tetragonal PtTiCaSrO6 (space group I-4) | GW (G₀W₀@PBEsol) | computed E_gap 2.5 eV
orthorhombic GaAl2Ag3Au3Y3 (space group Imm2) | TM (remark: doubtful: it includes the strain energy of another functional's geometry) | ΔEf -0.5 eV/atom
SiGe5P8 (space group Cc) | DFT-r2SCAN | CBM effective mass 0.42 mₑ
CoPtO2 delafossite, at a pressure of 10 GPa | DFT-r2SCAN | DOS within ~0.2 eV of EF 0.124 states/eV per atom
rhombohedral LiLaO2 (space group R-3m) | PBEsol+D3(BJ) | computed direct band gap 3.459 eV
orthorhombic ZnHgCd2Se3S (space group Pmm2), (001) in-plane biaxial strain of -2.4% | Stillinger-Weber (force field) (remark: without LO-TO splitting) | highest Γ-point phonon frequency 432 cm⁻¹
orthorhombic CuBa2O3 (space group Immm) | optB88-vdW | lowest zone-center optical phonon frequency (negative if imaginary) 91.35 cm⁻¹
monoclinic SnCsFBr2 (space group P21/m) | r2SCAN+SOC | ΔEf -1.9 eV/atom
monoclinic Al2In4AsPSb4 (space group C2) | SG4 | ΔEf -0.1 eV/atom
orthorhombic Cu3WMo2Ti3Hf3 (space group Imm2) | DFT-HSE06 | ΔEf 0.0 eV/atom
rhombohedral SrB2PtO6 (space group R-3), at a pressure of 4 GPa | revPBE0 | computed direct band gap 5.075 eV
tetragonal AgNb2 (space group I4/mcm) | PET-OMat-S (machine-learned potential) | elastic stiffness coefficient c11 195.0 GPa | elastic stiffness coefficient c12 142.8 GPa | elastic stiffness coefficient c13 123.7 GPa | elastic stiffness coefficient c33 209.7 GPa | elastic stiffness coefficient c44 15.89 GPa
Cs2NaInH6 (space group Fm-3m) | r2SCAN+D3(BJ) | ΔEf -0.2 eV/atom
tetragonal AlHfSc2C (space group P4/mmm) | MS1 | computed E_gap 0.0 eV
rhombohedral hafnium(IV) sulfide (space group R-3m) | PET-OMat-S+D3(BJ) (machine-learned potential) | lowest zone-center optical phonon frequency (negative if imaginary) 142.4 cm⁻¹
Ga4C2SSe (space group I-4), on the lattice of Al4C2SSe | DFT-r2SCAN | mean NN distance 2.079 Å | avg. NN distance at the Ga site (2 neighbors) 1.963 Å
α-divanadium pentoxide (space group Pmmn), (100) in-plane biaxial strain of +3% | DFT-PBEsol (remark: without LO-TO splitting) | highest Γ-point phonon frequency 1038 cm⁻¹ [experiment: unstrained V2O5 (layered V2O5 (PDF 41-1426), Pmmn): highest zone-centre phonon = 996 cm⁻¹ (powder, operando Raman spectroscopy)]
monoclinic Sn4Cu3 (space group C2/m) | SevenNet-l3i5 (machine-learned potential) | lowest zone-center optical phonon frequency (negative if imaginary) 47.71 cm⁻¹
triclinic HgMn3Te4 (space group P1) | DFT-r2SCAN | directionally averaged hole effective mass (harmonic mean) 0.561 mₑ | largest local spin magnetic moment μ_spin 4.502 Bohr magnetons
trigonal Ga6N3PAs2 (space group P31m) | PET-OMAD-S (machine-learned potential) | Voigt–Reuss–Hill shear modulus 42.75 GPa | Hill Young's modulus EH 112.0 GPa | elastic stiffness coefficient c11 147.9 GPa | elastic stiffness coefficient c12 73.21 GPa | elastic stiffness coefficient c13 57.09 GPa | elastic stiffness coefficient c33 220.9 GPa
monoclinic HgCdMg2Se4 (space group Pm) | DD-r2SCANH | computed direct band gap 2.291 eV
Ga6Se5S (space group P3m1) | DFT (LDA) (remark: without LO-TO splitting) | highest Γ-point phonon frequency 337 cm⁻¹
trigonal B6P2AsSb3 (space group P3m1) | DFT-PBEsol | ΔEf 0.2 eV/atom
spinel CdAl2O4 (space group Fd-3m), +4.5% shear strain between [110] and [001] | DFT-r2SCAN (remark: without LO-TO splitting) | highest Γ-point phonon frequency 790 cm⁻¹